{"formula": "cubic SrTe", "sg": "Pm-3m, no. 221", "case": "at the lattice parameters of BaTe", "experiment": "unstrained SrTe (Fm-3m): smallest direct gap 3.6 eV (optical spectroscopy)", "xc": "GW (G0W0 from HSE06)", "calculated band gap [eV]": 1.8}
{"formula": "orthorhombic SnNbHf", "sg": "Fmm2, no. 42", "xc": "r2SCAN", "density [g/cc]": 10.63, "average nearest-neighbour interatomic distance [Å]": 2.972, "Nb–neighbour distance averaged over the 14 closest atoms [Å]": 3.182, "Hf–neighbour distance averaged over the 14 closest atoms [Å]": 3.191}
{"formula": "V4Si3GeS4", "sg": "I-42m", "xc": "rVV10", "volume [A^3/atom]": 14}
{"formula": "orthorhombic AgIr2Sc3", "sg": "Cmmm, no. 65", "xc": "PBEsol", "volume [A^3/atom]": 17}
{"formula": "cubic SnAgLu2", "sg": "Fm-3m, no. 225", "xc": "SCAN", "calculated band gap [eV]": 0.0}
{"formula": "tetragonal AlIr2Mo", "sg": "P4/mmm, no. 123", "xc": "HSE06", "ΔHf [eV/atom]": -0.7}
{"formula": "tetragonal ordered Sn0.3Si0.7", "sg": "I-4m2, no. 119", "case": "at 1.5 gigapascals", "xc": "r2SCAN", "volume [A^3/atom]": 24}
{"formula": "tetragonal Zn2MgBeTe4", "sg": "P-42m, no. 111", "xc": "PBEsol+U+D3(BJ)-ATM", "reciprocal of the direction-averaged inverse hole effective mass [m_0]": 0.348, "VRH shear modulus G [GPa]": 21.43, "E_VRH [GPa]": 56.52, "highest phonon frequency at q = 0 for the cell used in the calculation [1/cm]": 439.9, "ΔH_mix relative to BeZn3Te4 (P-43m) and BeMg3Te4 (P-43m) [meV/atom]": 13.33, "νH": 0.319}
{"formula": "cubic Al7Ag", "sg": "Fm-3m, no. 225", "xc": "HSE06", "calculated band gap [eV]": 0.0}
{"formula": "hexagonal AgMgSb", "sg": "P6_3mc, no. 186", "experiment": "AgMgSb (I-4c2): volume 22.27 Å³/atom (diffraction)", "xc": "PBEsol", "volume [A^3/atom]": 22}
{"formula": "tetragonal VTa2C2Si", "sg": "I4mm, no. 107", "xc": "r²SCAN+SOC", "D(E) averaged from about 0.2 eV below to about 0.2 eV above EF [states/eV per atom]": 0.354}
{"formula": "orthorhombic AgPd3ZrHf", "sg": "Imm2, no. 44", "xc": "SevenNet-0 (machine-learned potential)", "VRH shear modulus G [GPa]": 24.95, "E_VRH [GPa]": 70.81, "highest phonon frequency at q = 0 for the cell used in the calculation [1/cm]": 175.5, "ΔH_mix relative to Hf2Pd3Ag (P4mm) and Zr2Pd3Ag (P4mm) [meV/atom]": -0.919, "νH": 0.419, "longitudinal sound velocity vl (polycrystalline) [km s⁻¹]": 4.066}
{"formula": "BaSrZr2O6", "sg": "I-42m", "xc": "r²SCAN+D3(BJ)-ATM", "electron effective mass [m_0]": 0.71}
{"formula": "rock-salt ScSe", "case": "(110) plane strained biaxially by +1.5%, remaining dimensions unchanged", "xc": "SevenNet-l3i5 (machine-learned potential)", "ΔE vs. the undeformed cell [meV/atom]": 5.344, "⟨σ∥⟩ (tension positive) [GPa]": 2.683}
{"formula": "rhombohedral ordered HgS0.4Se0.6", "sg": "R3m, no. 160", "case": "at the lattice parameters of Cd5S2Se3", "xc": "M08-HX", "calculated band gap [eV]": 2.2}
{"formula": "tetragonal MgO", "sg": "P4_2/mnm, no. 136", "experiment": "MgO (Fm-3m): refractive index 1.737 (polycrystal, at 587.6 nm, hot-pressed, Irtran 5); MgO (phase not stated): electronic permittivity 2.95 (optical frequencies)", "xc": "LDA", "average electronic part of the relative permittivity": 2.907, "mean long-wavelength refractive index": 1.705, "linear birefringence (e-ray index minus o-ray index)": -0.017}
{"formula": "orthorhombic AgAuZr2", "sg": "Cmmm, no. 65", "xc": "PBEsol", "ΔHf [eV/atom]": -0.3}
{"formula": "rhombohedral ordered Mg0.2Cd0.4Hg0.4S", "sg": "R3m, no. 160", "xc": "PBEsol", "elastic stiffness c13 [GPa]": 42.62, "elastic stiffness c33 [GPa]": 91.91, "elastic stiffness c44 [GPa]": 14.54, "νH": 0.372, "longitudinal sound velocity vl (polycrystalline) [km s⁻¹]": 3.873, "vt (polycrystal) [km s⁻¹]": 1.750}
{"formula": "tetragonal Nb3Te2", "sg": "I4/mmm, no. 139", "case": "under biaxial strain of -1% in the (001) plane", "xc": "r²SCAN+D3(BJ)", "minimum optical phonon frequency ω_min at the Γ point (imaginary modes negative) [1/cm]": 53.23}
{"formula": "SrNb2O6", "sg": "C2/m", "xc": "PBEsol", "ΔHf [eV/atom]": -2.9}
{"formula": "Na2SnGeCl6", "sg": "R3", "case": "-1.5% uniaxial strain along [1-100]", "xc": "LMBJ", "calculated band gap [eV]": 4.7}
{"formula": "rhombohedral Ag6TeS6", "sg": "R-3m, no. 166", "xc": "r2SCAN", "D(E) averaged from about 0.4 eV below to about 0.4 eV above EF [states/eV per atom]": 0.341}
{"formula": "YCu2Ge2", "sg": "I4/mmm", "xc": "PET-OMAD-S (machine-learned potential)", "volume [A^3/atom]": 16}
{"formula": "Mg2Zn2STe3", "sg": "Pmm2", "case": "+2% uniaxial strain along [100]", "xc": "r2SCAN", "minimum optical phonon frequency ω_min at the Γ point (imaginary modes negative) [1/cm]": 50.01, "average electronic part of the relative permittivity": 5.981, "mean long-wavelength refractive index": 2.446}